Q: What does r²SCAN give for simple cubic As?
A: The a is 2.707 angstrom, the density ρ is 6.274 g/cm^3 and the mean NN distance is 2.707 angstrom.
In the lab, As (gray, rhombohedral, R-3m) shows a density of 5720 kg/m³ (293 K).

Task: estimate the PBE+D3(BJ) result for GaAlSb2 (R3m).
Answer: atomic volume 29.2 Å^3/atom

Q: What does DFT-LDA give for ZnHgS2 (P3m1)?
A: The formation energy per atom is -0.56 eV atom⁻¹.

Q: What does GGA-PBEsol give for LiBaGaP2 (I-4m2)?
A: The atomic volume is 20.5 Å^3/atom.

Task: estimate the PET-OMat-S (machine-learned potential) result for MgCuO2 (P3m1).
Answer: atomic volume 11.3 Å^3/atom

Task: estimate the GGA-PBEsol result for CoNiSi4 (C2/m) ((001) in-plane biaxial strain of -1.5%).
Answer: maximum first-shell Si–neighbour separation r_max 2.750 angstrom and strain perpendicular to the (001) plane 1.530 %

Q: What does GGA-PBEsol give for Fe2SbTe (P-6m2)?
A: The computed band gap is 0.00 eV.

Task: estimate the r²SCAN result for SrC2N2S2 (C2/c) ((001) in-plane biaxial strain of -2%).
Answer: a 9.818 angstrom, unit cell dimension b 6.477 angstrom, c-axis lattice parameter 8.225 angstrom, density ρ 2.588 g/cm^3, mean NN distance 1.520 angstrom and d_min(S–first shell) 1.616 angstrom
When SrC2N2S2 (C2/c) is measured, a = 9.855, b = 6.629, c = 8.196 Å (diffraction, on the paper's own axes).

Q: What does GGA-PBEsol give for pyrite-type RuSe2?
A: The computed band gap is 0.16 eV.
Experimentally, it has a band gap of 0.9 eV.

Q: What does DFT-LDA give for W4SeTe7 (Pm) (-1.5% biaxial strain in the (001) plane)?
A: The ΔE vs. the undeformed cell is 5.702 meV/atom and the average in-plane stress (tensile positive) is -2.756 GPa.

Q: What does GGA-PBEsol give for orthorhombic PtSi (Pnma)?
A: The DOS within ~0.2 eV of E_F is 0.223 states/eV per atom and the total-energy difference E − E_P213 is -202.8 meV/atom.

Q: What does PET-OMat-S (machine-learned potential) give for In2GaP3 (Imm2) (-2.4% axial strain along [001] at fixed cross-section)?
A: The ΔE vs. the undeformed cell is 4.256 meV/atom and the uniaxial stress (tension positive) is -2.341 GPa.